Calculated properties

crystal & symmetry & case & lab value & theory & V/N [Å^3/atom] \\
\hline
InLiO$_{2}$ & I4$_{1}$/amd, no. 141 & biaxial ε$_{∥}$ = +3.6%, (001) plane & - & LDA & 11.0 \\
bct Sn & I4/mmm, no. 139 & biaxial ε$_{∥}$ = +1.2%, (110) plane & unstrained Sn (I4/mmm): volume 29.51 Å³/atom (diffraction) & LAK & 30.0 \\
Zn6SSe2Te3 & P3m1 & - & - & Stillinger-Weber (force field) & 25.2 \\
ordered Ba$_{0.2}$Sr$_{0.8}$ & R$\bar{3}$m, no. 166 & - & - & PBEsol & 53.3 \\